Calculated properties

[PBEsol] 3C-SiC in F-43m, -1.5% biaxial strain in the (110) plane: atomic volume = 10.1 A^3/atom [experiment: unstrained SiC (F-43m): volume 10.35 Å³/atom (diffraction)]
[r2SCAN] Li2RhGaO4 in P-3m1: atomic volume = 11.4 A^3/atom
[PBEsol] Fe4MgNiO8 in R3m (remark: doubtful: the cells may be in different spin or electronic states, so their differences needn't come from the stated change): atomic volume = 9.5 A^3/atom
[PBE] Ba3Ti2ZrO9 in Cmmm, -1.6% biaxial strain in the (001) plane: atomic volume = 13.4 A^3/atom